Within HSE06+D3(BJ), monoclinic InSe [C2/m] (remark: doubtful: it includes the strain energy of another functional's geometry) is found to have a relative energy vs. the P63/mmc polymorph of -4.60 meV atom⁻¹.

tetragonal AlAu2BO4 [I-4, tetragonal] was studied in GGA-PBEsol, where its density of states within about 0.2 eV of the Fermi energy equals 0.438 states/eV per atom.

triclinic C7H5Br2NO2 [P-1, triclinic] (-3% uniaxial strain along [001], other dimensions held) was studied in DD-r2SCANH, where its calculated band gap equals 4.9 eV.

Within r²SCAN, orthorhombic VMg2Sb3 [Cmcm, orthorhombic] (remark: doubtful: a missing or small moment may come from starting with too little spin, or none) is found to have a density of states within about 0.4 eV of the Fermi energy of 0.497 states/eV per atom.

Sr2Pd3ZnGa4 [P-4m2] (on the lattice of Sr2Au3ZnGa4) was studied in PET-OMat-S (machine-learned potential), where its elastic stiffness constant C44 equals 4.96 GPa, its Poisson's ratio νH in the Hill approximation equals 0.414, its longitudinal wave velocity of the polycrystalline aggregate equals 3.167 km s⁻¹, its shear sound speed (polycrystalline) equals 1.216 km s⁻¹ and its θD^el equals 146.7 K.

In experiments on unstrained Ti3Cu (P4/mmm), the volume is 15.53 Å³/atom (diffraction). Ti3Cu [Pm-3m] (-1% biaxial strain in the (110) plane) was studied in LDA, where its volume equals 15 Å³/atom.

Cd2HgZn2Te5 [I-4m2] was studied in TASK, where its average electron effective mass equals 0.12 m₀.

tetragonal Mn4TaHf3 [P4/mmm, tetragonal] was studied in MACE-MPA-0 (machine-learned potential), where its K0 equals 160 GPa.

Within r2SCAN+rVV10, trigonal chromium disulfide (CrS2) [P-3m1, trigonal] is found to have a density of states within about 0.4 eV of the Fermi energy of 0.517 states/eV per atom, a spin polarization around the Fermi energy of 71.71 % and a maximum local spin moment of 2.647 μ_B.

Within r²SCAN, orthorhombic VNiO4 [Imma, orthorhombic] is found to have a first-shell Ni bond distance (max.) of 2.083 angstrom.

In the lab, unstrained Li2SiO3 (Cmc21) shows a static permittivity of 6.7 (1 kHz to 10 MHz). orthorhombic lithium metasilicate (Li2SiO3) [Cmc2_1, orthorhombic] (+2.4% uniaxial strain along [010]) was studied in GGA-PBEsol, where its static dielectric constant ε0 equals 7.

Within HISS+SOC, monoclinic C12H8AuN5O3 [C2, monoclinic] is found to have a calculated band gap of 3.0 eV.

tetragonal RuTa (+1% biaxial strain in the (100) plane) was studied in r²SCAN, where its density of states within about 0.2 eV of the Fermi energy equals 0.940 states/eV per atom, its average vF equals 5.064 10⁵ m/s, its ΔE vs. the undeformed cell equals 3.980 meV atom⁻¹ and its ⟨σ∥⟩ (tension positive) equals 4.105 GPa.

Within PET-OMat-S (machine-learned potential), orthorhombic Al4Ni2MoTi [Pmm2, orthorhombic] is found to have an enthalpy of formation of -0.3 eV/atom.

Within optB86b-vdW, cubic Ti2PbSiO6 [Fm-3m, cubic] (at 8 GPa) (remark: doubtful) is found to have an average electron effective mass of 0.62 m₀.

Within r²SCAN, monoclinic Mg6Te5Se [C2/m, monoclinic] (remark: doubtful) is found to have an average electron effective mass of 0.24 m₀.

cubic CuPt7 [Fm-3m, cubic] was studied in MN15-L, where its calculated band gap equals 0.0 eV.

orthorhombic Al2STe2 [Imm2, orthorhombic] was studied in BLYP, where its volume equals 33 Å³/atom.

Within rev-vdW-DF2, SnMo3S2Se6 [P3m1] is found to have an enthalpy of formation of -0.5 eV/atom.

Ca2MgS3 [P-3m1] was studied in WC, where its hole effective mass (harmonic mean over directions) equals 0.495 m₀, its arithmetic mean of the Voigt and Reuss shear moduli equals 43.29 GPa, its aggregate Young's modulus Y (VRH) equals 106.4 GPa, its elastic stiffness constant C11 equals 119.5 GPa and its elastic stiffness constant C12 equals 36.39 GPa.

Within LDA, triclinic BSeS [P-1, triclinic] is found to have a K0 of 19 GPa.

tetragonal TiHfSi [P4/nmm, tetragonal] was studied in r²SCAN, where its density of states within about 0.2 eV of the Fermi energy equals 0.776 states/eV per atom.

Within AM05, tetragonal ZnHgCdTe3 [I4mm, tetragonal] (at 1 GPa) is found to have a density of states within about 0.2 eV of the Fermi energy of 0.462 states/eV per atom.

Within GGA-PBEsol, cubic AgBGe4N4 [P-43m, cubic] (remark: doubtful: the cell is unstable against strain in DFT) is found to have an elastic stiffness constant C11 of 32.92 GPa, an elastic stiffness constant C12 of 33.82 GPa and an elastic stiffness constant C44 of -68.85 GPa.